1. Ru5W(10-10) slab (P-62m), 16.3 Å thick film: r²SCAN mean nearest-neighbour distance 2.634 Å, film thickness t from the outermost nuclear positions 14.87 Å, shortest interatomic distance 2.561 Å
2. InNTi3 (C2/m): GGA-PBEsol formation enthalpy -0.95 eV atom⁻¹
3. HfTa2Nb3N6 (P-6m2), C substituting for N (next to 6 Nb), 1 in 24: HSE electronic DOS in a window of about ±0.4 eV centered on the Fermi energy 0.182 states/eV per atom
4. Cl6KRb2Ti (R-3): GGA-PBEsol largest local spin magnetic moment μ_spin 0.829 Bohr magnetons, enthalpy of mixing ΔH_mix from the R-3 end members K3TiCl6 and Rb3TiCl6 -9.877 meV/atom
5. zincblende MgTe: PBEsol+D3(BJ) calculated widest band gap in the vicinity of the Fermi level 2.193 eV, calculated energy gap between occupied and unoccupied states 2.193 eV; vs lab value: band gap 3.5 eV (quoted in the Experimental column of Table 1)
6. CoLa5Sn (P4/mmm), substitutional Rh on the Co site, substituted fraction x = 1/4: r²SCAN lattice parameter a 5.009 Å, length of lattice vector c 8.316 Å, mean distance between the dopant and its 8 nearest neighbours 3.038 Å, atomic volume change ΔΩ/Ω0 0.864 %
7. Bi2Pd3S2 (I213): r²SCAN+rVV10 electronic DOS in a window of about ±0.4 eV centered on the Fermi energy 0.255 states/eV per atom
8. Co4P4TeSe3 (Pc): LDA+U (remark: doubtful: it includes the strain energy of another functional's geometry) enthalpy of mixing ΔH_mix from the Pbca end members CoPSe and CoPTe 20.40 meV/atom
9. MoPt4(100) slab (I4/m), 12.4 Å thick film: HISS (remark: doubtful: it includes the strain energy of another functional's geometry) surface energy σ 2.74 J/m^2
10. InS (R-3m), freestanding sheet, 1 layer thick: LDA EA 4.91 eV
11. Au4Cu2Sr3 (C2/m), neutral Cu vacancy defect, 27-atom cell, chemical potentials of the pure elements: GGA-PBEsol formation enthalpy 0.11 eV
12. Pb4STe3 (P4/mmm): HSE calculated band gap 0.66 eV
13. Nb8Sn (I4/mmm): r²SCAN lattice parameter a 9.893 Å, length of lattice vector c 3.388 Å, density ρ 8.633 g/cm3, mean nearest-neighbour distance 2.841 Å, mean interatomic distance between niobium and its 14 nearest neighbouring atoms 3.070 Å
14. F2NbS2 (P-1): PET-MAD-S 1.6+D3(BJ) (machine-learned potential) modulus of rigidity (Hill average) 25.61 GPa, VRH-averaged elastic modulus E 64.53 GPa, isotropic Poisson ratio (VRH) 0.260
15. CuF6Sn (P-1): HSE total magnetic moment per atom 0.12 Bohr magnetons per atom
16. Bi2Sb2Se3Te3 (P2/m): SG4 (remark: doubtful: it includes the strain energy of another functional's geometry) formation enthalpy -0.22 eV atom⁻¹
17. KLiAg2I4 (I222): r²SCAN strong-absorption edge at α = 10 × 10⁴ cm⁻¹ 3.356 eV, R(589 nm) 13.63 %, real part of the complex refractive index at 589 nm 2.171, extinction coefficient at 589 nm 0.000, real part of the complex refractive index at 193 nm 2.154, extinction coefficient at 193 nm 1.099
18. Ga2MgTe4 (I-42m): r²SCAN+rVV10 (remark: doubtful: it includes the strain energy of another functional's geometry) formation enthalpy -0.55 eV atom⁻¹
19. NiRh2Zn4 (I4/mmm), substitutional Au on the Zn site, substituted fraction x = 1/16: r²SCAN electronic DOS in a window of about ±0.4 eV centered on the Fermi energy 0.305 states/eV per atom
20. AuCaLaPd(110) slab (F-43m), 10.2 Å thick film: HSEsol+SOC calculated band gap 0.00 eV
21. GaS8V4(001) slab (F-43m), 4.8 Å thick film: r²SCAN+rVV10 (remark: doubtful) EA 5.08 eV
22. Nb2PdS6 (C2/m): optB88-vdW formation enthalpy -1.02 eV atom⁻¹
23. BiSb3Y4 (Pm-3m), neutral Y vacancy defect (next to 6 Sb), 32-site supercell: r²SCAN (remark: doubtful) net spin magnetisation per cell 0.357 Bohr magnetons, largest local spin magnetic moment μ_spin 0.027 Bohr magnetons
24. HKPd (Cmcm): PBEsol0 calculated widest band gap in the vicinity of the Fermi level 2.500 eV, calculated energy gap between occupied and unoccupied states 2.500 eV
25. InAl7N8 (Cm): HSE calculated widest band gap in the vicinity of the Fermi level 4.555 eV, calculated energy gap between occupied and unoccupied states 4.555 eV
26. S8Ta2VW (P3m1): HISS largest local spin magnetic moment μ_spin 1.207 Bohr magnetons
27. AlAs3In5P2Sb (Pm): GGA-PBEsol atomic volume 27.2 A^3/atom
28. UV2 (Fd-3m), neutral U vacancy defect, 24-site supercell: TPSS (remark: doubtful: the average over energy may be far from the value at the Fermi level itself, and can even change the other way) electronic DOS in a window of about ±0.4 eV centered on the Fermi energy 1.940 states/eV per atom
29. A15 PtV3: GGA-PBEsol calculated band gap 0.00 eV; vs lab value: band gap 0 eV (a metal, no gap)
30. PdPt3Se8 (R-3m), freestanding sheet, thickness of 2 layers: r²SCAN+D3(BJ)-ATM ionisation energy 5.52 eV
31. brannerite (O6Ti2U), (010) face, 5.6 Å thick film: GGA-PBEsol mean nearest-neighbour distance 1.913 Å, film thickness t from the outermost nuclear positions 4.579 Å, shortest interatomic distance 1.803 Å
32. La8Bi3Te4Se (R-3m), Mo substituting for Bi, 1 in 6: HSE electronic DOS in a window of about ±0.4 eV centered on the Fermi energy 0.373 states/eV per atom